DFT results

HgRu$_{3}$SiGe [I4/mmm] by rev-vdW-DF2 (remark: doubtful: it includes the strain energy of another functional's geometry) => formation energy 0.0 eV per atom
ZnAu$_{5}$ [P2/m] by DFT (r2SCAN) => lattice constant b 4.186 Å, lattice constant c 6.504 Å, density 17.12 g/cm³, mean distance to the nearest neighbour 2.798 Å, mean distance from Zn to its 12 nearest neighbours 2.859 Å
La$_{2}$BCl [R$\bar{3}$m] by DFT (PBEsol) (remark: doubtful) => resistivity from phonons at 300 K (in the basal plane) 187.7 μΩ cm, resistivity from phonons at 300 K (along c) 330.0 μΩ cm, electron-phonon coupling constant λ 0.616, electrons' mean free path at 300 K 1.741 nm
stannite-type ZnCu$_{2}$GeTe$_{4}$, +0.75% uniaxial deformation along [100] by DFT (PBEsol) => energy relative to the unstrained cell 0.210 meV/atom, uniaxial stress, positive in tension 0.341 GPa
wurtzite AlSb [P63mc] by TM => volume 29 Å³ per atom [experiment: AlSb (F-43m): volume 28.86 Å³/atom (diffraction)]
AlW [P4/mmm] by SevenNet-0 (machine-learned potential) => lowest optical phonon at the zone centre (negative if imaginary) 68.29 cm⁻¹
In$_{2}$Bi$_{2}$S$_{5}$O [P1] by CHGNet 0.3.0 (machine-learned potential) => volume 24 Å³ per atom
MgHg3S4 [I-42m] by TASK => mean electron effective mass 0.17 electron masses
Zn$_{3}$Au$_{3}$Mg$_{2}$ [Amm2], lattice parameters set to Mg$_{2}$Ir$_{3}$Zn$_{3}$ values by r²SCAN+SOC => density of states within about 0.2 eV of the Fermi level 0.210 states/eV per atom
TaV3Pt4 [I4/mmm] by PET-OMAD-S (machine-learned potential) => formation energy -0.6 eV per atom
Pb2Ca2IBr7 [Cm] by r²SCAN+D3(BJ) (remark: without LO-TO splitting) => highest zone-center phonon frequency 215 cm⁻¹
In$_{2}$Au$_{2}$MgBa [P$\bar{3}$m1] by HSEsol => lowest optical phonon at the zone centre (negative if imaginary) 43.06 cm⁻¹
Ga$_{2}$Si$_{2}$O$_{7}$ [C2/m], lattice parameters set to Al$_{2}$Si$_{2}$O$_{7}$ values by hybrid DFT (HSE06) => calculated band gap 6.3 eV
AsNO [P3$_{2}$], lattice parameters set to PNO values by DFT (r2SCAN) => lowest optical phonon at the zone centre (negative if imaginary) 146.4 cm⁻¹, mean electronic relative permittivity 4.327, long-wavelength refractive index (mean over directions) 2.080, birefringence (extraordinary less ordinary index) 0.037
SnPb$_{2}$MgTe$_{4}$ [P2/m] by DFT (r2SCAN) => formation energy -0.5 eV per atom
Ga$_{2}$CuLiSe$_{2}$S$_{2}$ [C2], -2.4% equibiaxial strain in (010) by DFT (r2SCAN) => volume 20 Å³ per atom
ordered Ge$_{0.125}$Si$_{0.875}$ [R3], lattice parameters set to SnSi$_{7}$ values by DFT (r2SCAN) => density of states within about 0.2 eV of the Fermi level 0.050 states/eV per atom
Ba2V3O9 [P21], +2.25% uniaxial strain along [001], other dimensions held by DFT (r2SCAN) => lowest optical phonon at the zone centre (negative if imaginary) 49.01 cm⁻¹
SrAg2SiTe4 [I222] by DFT (r2SCAN) (remark: without LO-TO splitting) => highest zone-center phonon frequency 352 cm⁻¹
inverse perovskite SnSr$_{3}$O by DFT (LDA) => volume 26 Å³ per atom
AgBaNaGeSe$_{4}$ [I$\bar{4}$] by SevenNet-0 (machine-learned potential) => shear modulus (Hill average) 8.85 GPa, Young's modulus (Hill average) 24.08 GPa, elastic constant C11 48.22 GPa, elastic constant C12 27.00 GPa, elastic constant C13 20.20 GPa, elastic constant C33 34.50 GPa
Sn3TiS2Se3 [P3m1] by rVV10 => bulk modulus 31 GPa
Al$_{2}$NiPd$_{3}$La$_{2}$ [P3m1] by PET-OMat-S (machine-learned potential) => elastic constant C44 23.54 GPa, Poisson's ratio (Hill average) 0.340, longitudinal speed of sound in a polycrystal 4.093 km/s, transverse speed of sound in a polycrystal 2.014 km/s, elastic Debye temperature 246.1 K
Fe2Pt [Cmmm], on the lattice of Fe2Co by DFT (PBEsol) (remark: without LO-TO splitting) => highest zone-center phonon frequency 361 cm⁻¹